Simulation summary

| Compound | Symmetry | Case | experimental value | Theory | Remark | Result |
|---|---|---|---|---|---|---|
| Ca3PSb | Pmm2 | -2.25% biaxial strain in the (010) plane | - | DFT-PBE | - | E(ε) − E(0) 5.852 meV per atom; average in-plane stress (σxx + σyy)/2 (tensile > 0) -1.175 GPa |
| orthorhombic SrPbHfTiO6 | Pmmm, No. 47 | -3% (001) biaxial strain | - | DFT-PBEsol | - | direction-averaged hole mass mh (harmonic mean) 0.491 m₀; E(ε) − E(0) 27.44 meV per atom; average in-plane stress (σxx + σyy)/2 (tensile > 0) -11.70 GPa |
| PdNi3 | Cmmm | -3.6% biaxial strain in the (100) plane, other dimensions held | unstrained Ni0.75Pd0.25 (alloy, Fm-3m): saturation moment per atom = 0.59 μB | DFT-PBE | - | net magnetization 0.6 μB per atom |
| kieserite-type MgH2SeO5 | C2/c | -3% uniaxial strain along [010] | - | PET-OMat-S (machine-learned potential) | - | average volume per atom 11 Å3/atom |
| rhombohedral NiPt | R-3m, No. 166 | - | Ni0.5Pt0.5 (alloy, Fm-3m): saturation moment per atom = 0.22 μB (average moment per atom) | DFT (LDA) | - | net magnetization 0.5 μB per atom |
| monoclinic B3Al5N8 | Pm, No. 6 | - | - | DFT-PBEsol | - | calculated band-gap energy 3.8 eV |
| monoclinic LaAsO3 | P21/m, No. 11 | - | - | MACE-MPA-0 (machine-learned potential) | - | average volume per atom 15 Å3/atom |
| monoclinic Y2HfSiO7 | Cm, No. 8 | - | - | DFT-PBE | doubtful: it includes the strain energy of another functional's geometry | ΔHf -3.4 eV per atom |
| trigonal ordered Hf0.5Ti0.5SeTe | P3m1, No. 156 | -1.5% (0001) biaxial strain, out-of-plane dimension fixed | - | DFT (LDA) | - | mean density of states in a window of roughly ±0.2 eV centred on EF 0.324 states/eV per atom |
| SnGe | Pmm2 | -2% uniaxial strain along [010] | - | DFT-r2SCAN | - | calculated band-gap energy 0.0 eV |
| hexagonal Sr2Ca2Mn3F14 | P-62m, No. 189 | - | - | PBE+U | - | average volume per atom 14 Å3/atom |
| tetragonal NaZnAs | P4/nmm, No. 129 | +2.25% (001) biaxial strain | - | SevenNet-l3i5 (machine-learned potential) | - | average volume per atom 21 Å3/atom |
| trigonal TiSnSi2O8 | P3, No. 143 | at p = 3 GPa | - | DFT-PBEsol | - | a 5.066 angstrom; length of lattice vector c 9.415 angstrom; crystallographic density Dx 2.783 g/cm^3; mean nearest-neighbour (NN) spacing 1.696 angstrom; shortest O nearest-neighbour distance 1.604 angstrom; distance from O to its farthest first-shell neighbor 1.933 angstrom |
| NbN | Fm-3m | - | bulk modulus = 319 GPa (on a polycrystal) | DFT-r2SCAN | - | compression modulus 321 GPa |
| monoclinic ZrTi2N3 | P2/m, No. 10 | -2.4% [010] uniaxial strain | - | DFT-PBEsol | - | mean density of states in a window of roughly ±0.4 eV centred on EF 0.391 states/eV per atom; E(ε) − E(0) 7.928 meV per atom; axial stress under uniaxial loading (tensile positive) -10.26 GPa |
| tetragonal ordered In0.25Ga0.25Al0.5N | P-42m, No. 111 | - | - | revPBE | - | average volume per atom 12 Å3/atom |